Computed values

Compound	Space group	Case	Method	Volume per atom [Å³/atom]	expt.
ordered Sr0.5Ca0.5Te	No. 123	-	PET-OMAD-S+D3(BJ) (machine-learned potential)	32.0	-
open-framework elemental silicon (Si24)	No. 63	+0.8% axial strain in the [010] direction	PBEsol	21.7	unstrained Si (Fd-3m): volume 20.02 Å³/atom (300 K, diffraction)
Ir1 Pt3	No. 123	-	r2SCAN	15.0	-
Al2 Mg1 Sr1	No. 160	-	r2SCAN	27.4	-
8H-zinc(II) sulfide	-	+1.6% biaxial strain parallel to (11-20)	PBEsol	19.6	unstrained ZnS (8-layer polytype, P63mc): volume 19.71 Å³/atom (diffraction)
Al1 C2 Mg1 V4	No. 187	-	MACE-MPA-0 (machine-learned potential)	12.7	-
Mg4 Sc1 Sr1	No. 216	+0.8% axial strain in the [110] direction	PBEsol	26.4	-
Mg1 S4 Sn1 Tl2	No. 121	-	r2SCAN	25.7	-